Crystal; Symmetry; System; Method; Remark; Mean atomic volume [Å^3/atom]; experimental value
monoclinic magnesium sesquicarbide; C2/m; +3% isotropic strain within the (100) plane; r2SCAN meta-GGA; -; 11.2; -
B3 zinc oxide; -; -; DFT-LDA; -; 11.4; ZnO (P63mc): volume = 11.90 Å³/atom (293 K, diffraction)
monoclinic Ge1 Pt1 Ta1; P21/m; -; PET-OMat-S (machine-learned potential); -; 16.5; -
zinc-blende CdTe; F-43m; -; DFT-LDA; -; 33.1; volume = 34.01 Å³/atom (diffraction)
tetragonal platinum manganese; P4/mmm; -; HSE06 hybrid DFT; -; 15.2; volume = 14.66 Å³/atom (diffraction)
gallium nitride; -; -1% isotropic strain within the (10-10) plane; r2SCAN meta-GGA; -; 11.3; unstrained GaN (P63mc): volume = 11.52 Å³/atom (diffraction)
tetragonal Fr1 In1 O2; I-42d; -; AM05; -; 21.8; -
SrCaHf2N4; P4mm; +0.8% biaxial strain in the (001) plane; r2SCAN meta-GGA; -; 16.3; -
orthorhombic Cs2 F4 Ta1; Fmmm; -; DFT (PBEsol); doubtful: it relaxed to a cell whose proportions differ from the given one's by over 8%; 19.6; -
orthorhombic Co1 Ni2 Ta1; Fmmm; -; r2SCAN meta-GGA; -; 11.9; -
tetragonal ordered CuGa0.5In1.5; P-4m2; -; r2SCAN meta-GGA; -; 19.7; -
orthorhombic dicobalt carbide; Pnnm; -; r2SCAN meta-GGA; -; 8.9; volume = 9.38 Å³/atom (diffraction)
tetragonal ordered Ga0.5Al0.5N; P4/mmm; at 12 GPa; r2SCAN meta-GGA; -; 8.5; -
orthorhombic In5 Sn1; Cmmm; -; SOGGA; -; 25.2; -
monoclinic Co1 Cu1 La1 Li1; C2; -; r2SCAN meta-GGA; -; 18.9; -
CaGaAlS4; Cmcm; -; r2SCAN meta-GGA; -; 22.8; -